Calculated properties

2H-SiC [P63mc]
functional: LDA
volume: 10.1 Å³/atom
experiment: volume 10.34 Å³/atom (diffraction)

ordered GaTe0.25Se0.5S0.25 [P3m1], ordered P3m1 structure with 12% unlike-atom pairs
functional: r2SCAN+D3(BJ)
remark: doubtful: it includes the strain energy of another functional's geometry
energy relative to the P3m1 order with 25% unlike pairs: 0.054 meV/atom

TaMnAl10 [P312]
functional: PET-OMat-S (machine-learned potential)
remark: without LO-TO splitting
highest zone-center phonon: 393 cm-1

HgBiSe2S, 2D sheet
functional: HSE06@PBE
computed smallest direct gap: 1.582 eV

CaF2-type NiSi2
functional: PBEsol
bulk modulus: 158 GPa

CrTe2, 2D sheet
functional: WC
computed band gap: 0.00 eV

Mg3CdHg2Te6 [Pm]
functional: PW91
computed band gap: 0.47 eV

NaRhPtBi [F-43m]
functional: PBEsol
density: 12.42 g/cm³
mean distance to the nearest neighbour: 2.844 Å
lattice constant a: 6.568 Å
mean distance from the Na site to its 8 nearest neighbours: 2.844 Å

TiSiO4 [P-3m1]
functional: MACE-MPA-0 (machine-learned potential)
remark: without LO-TO splitting
highest zone-center phonon: 1086 cm-1

ordered Mg0.5Hg0.5Se [R3m]
functional: r2SCAN
computed smallest direct gap: 0.725 eV

ordered Rb0.5Cs0.5MgF3 [P4/mmm]
functional: PET-MAD-S 1.6 (machine-learned potential)
volume: 14.1 Å³/atom

AlB2-type TaB2
functional: r2SCAN
density of states within about 0.2 eV of the Fermi level: 0.319 states/eV per atom
mean Fermi velocity: 9.110 10⁵ m/s
shear modulus (Hill average): 208.3 GPa
Young's modulus (Hill average): 512.5 GPa
elastic constant C11: 624.1 GPa
elastic constant C12: 152.0 GPa
experiment: shear modulus 228 GPa (powder), Young's modulus 550 GPa

InN
functional: HSE03
computed band gap: 0.39 eV
experiment: band gap 0.7 eV (photoluminescence)

CdNiV3O10 [C2/m]
functional: r2SCAN
magnetic moment: 0.07 μB/atom

Sr2BiTaO6 [P4/mmm]
functional: MACE-MPA-0 (machine-learned potential)
volume: 15.6 Å³/atom

SrCuGaP2 [I-4m2], on the lattice of BaCuGaP2
functional: WC
remark: doubtful
density of states within about 0.2 eV of the Fermi level: 0.068 states/eV per atom

Ta2WCo9 [P-3m1]
functional: SevenNet-l3i5 (machine-learned potential)
remark: without LO-TO splitting
highest zone-center phonon: 274 cm-1

Au3Sb [Pmm2]
functional: AM05
formation energy: 0.06 eV/atom

cubic AgTaO3
functional: PBEsol
hole mass (harmonic mean over directions): 1.624 m_e

In2GaBAs4 [I-4]
functional: PET-OMAD-S (machine-learned potential)
shear modulus (Hill average): 36.59 GPa
Young's modulus (Hill average): 93.29 GPa
elastic constant C11: 105.1 GPa
elastic constant C12: 52.32 GPa
elastic constant C13: 52.60 GPa
elastic constant C33: 96.86 GPa

γ-CoV2O6 [P-1]
functional: r2SCAN
magnetic moment: 0.11 μB/atom
experiment: saturation moment per atom 0.3222 μB (powder, in a saturating field, 2 K, magnetisation isotherm)

Zr2CAl MAX phase
functional: PW91
density of states within about 0.2 eV of the Fermi level: 0.336 states/eV per atom

In3GaAl2N6 [P3m1]
functional: PET-OMat-S (machine-learned potential)
bulk modulus: 144 GPa

ordered Cd0.5Hg0.5Se0.5Te0.5 [R3m]
functional: PBE
volume: 33.3 Å³/atom

CoCu2Al3 [Fmm2], under an applied pressure of 10 GPa
functional: LDA (VWN)
density of states within about 0.2 eV of the Fermi level: 0.457 states/eV per atom

CuBiC2O6 [R-3]
functional: PBE+U+D3
hole mass (harmonic mean over directions): 2.868 m_e

KCrAsO4 [Pna21]
functional: r2SCAN
largest spin moment on one atom: 3.680 μB

Si
functional: r2SCAN
bulk modulus: 98 GPa
experiment: bulk modulus 97.8 GPa

marcasite-type FeP2, (001) plane strained biaxially by +4.5%
functional: PBEsol
lowest optical phonon at the zone centre (negative if imaginary): 195.4 cm⁻¹

oP10-CrB4
functional: r2SCAN+rVV10
density of states within about 0.4 eV of the Fermi level: 0.107 states/eV per atom

LuGa2AlO6 [R3]
functional: r2SCAN
computed band gap: 3.88 eV

FeCoMn [P3m1]
functional: PET-OMat-S (machine-learned potential)
bulk modulus: 189 GPa